First-principles data

PtS₄Se₂Zr₂ [P3m1] by rSCAN -> theoretical lowest direct bandgap 1.104 eV
BiLa₃Se₃ [C2/m] by HSE -> theoretical lowest direct bandgap 1.486 eV
LaSeCl [Pmmn] by r²SCAN+rVV10+SOC -> theoretical lowest direct bandgap 2.745 eV
AsGa₂In₃Sb₄ [R3m], -2.25% strain along the [0001] axis, no transverse cell relaxation by HSE -> theoretical lowest direct bandgap 0.269 eV, strain energy Es 5.272 meV per atom, uniaxial stress (tension positive) -2.479 GPa
MgTe [F-43m], -3% biaxial strain in the (111) plane by WC -> theoretical lowest direct bandgap 2.293 eV; vs lab value: unstrained MgTe (zincblende, F-43m): band gap 3.4 eV (direct, low temperature)
zinc oxide (ZnO) [Pm3̄n] by PBE0 -> theoretical lowest direct bandgap 3.423 eV; vs lab value: ZnO (P63mc): band gap 3.2 eV (bulk)
Ga3AlP2Sb2 [Pmm2] by Hartree-Fock -> theoretical lowest direct bandgap 6.161 eV
AuCuIn₂Se₄ [I4̄] by HSE -> theoretical lowest direct bandgap 0.438 eV
Cs2MgH4 [I4/mmm], +2.4% biaxial strain in the (100) plane by mTASK -> theoretical lowest direct bandgap 7.086 eV
Cd₃MgSe₆Zn₂ [P3m1], +0.8% biaxial strain parallel to (112̄0) by HSE -> theoretical lowest direct bandgap 1.738 eV, strain energy Es 0.897 meV per atom, average in-plane normal stress (+ tensile, − compressive) 0.677 GPa
MgPbF6 [R-3], on the lattice of CdPbF6 by DD-RSH-CAM -> theoretical lowest direct bandgap 9.293 eV
Mg₃O₄Zn [Pmm2], at p = 16 GPa by PBEsol+D3(BJ) -> theoretical lowest direct bandgap 3.330 eV
BaCd3Se4 [P63/mmc], on the lattice of BaCa3Se4 by PBE0 -> theoretical lowest direct bandgap 1.844 eV
magnesium boron nitride (Mg₃BN₃) [P4/mmm], -0.8% biaxial strain parallel to (001) by MN12-SX -> theoretical lowest direct bandgap 1.642 eV
ZnSe [P3m1], +2% biaxial strain in the (0001) plane by HSE -> theoretical lowest direct bandgap 2.247 eV; vs lab value: unstrained ZnSe (F-43m): band gap 2.8 eV (0 K)
Al₅AsBi₂Sb₂ [R3m] by r²SCAN -> theoretical lowest direct bandgap 0.326 eV
Rb2SnBrI3 [Immm] by HSE -> theoretical lowest direct bandgap 1.282 eV
AlAs₂In₃Sb₂ [C2], at p = 0.5 GPa by GLLB-SC -> theoretical lowest direct bandgap 0.577 eV
AsBaO₆ScSr [F4̄3m] by DD-PBE0 -> theoretical lowest direct bandgap 5.586 eV
KN₂Ta [I4̄2d] by evGW0@r²SCAN -> theoretical lowest direct bandgap 3.761 eV; vs lab value: KN2Ta (Pbca): band gap 2.5 eV (powder, diffuse reflectance)
CdS₂Zn [I4̄2d], lattice fixed to that of MgZnS₂ by HSE12s -> theoretical lowest direct bandgap 2.923 eV
CdPb3Se3Te [R3m] by HISS -> theoretical lowest direct bandgap 2.312 eV, direction-averaged hole mass mh (harmonic mean) 0.566 m_0, GH 9.05 GPa, Young's modulus E in the Hill approximation 24.34 GPa, elastic stiffness c11 59.41 GPa, elastic stiffness c12 45.02 GPa
Al₂GaInN₄ [R3̄m], -2% [0001] uniaxial strain by HSE -> theoretical lowest direct bandgap 3.856 eV
Al₅As₂Sb₃ [Imm2] by evGW0@PBEsol -> theoretical lowest direct bandgap 1.423 eV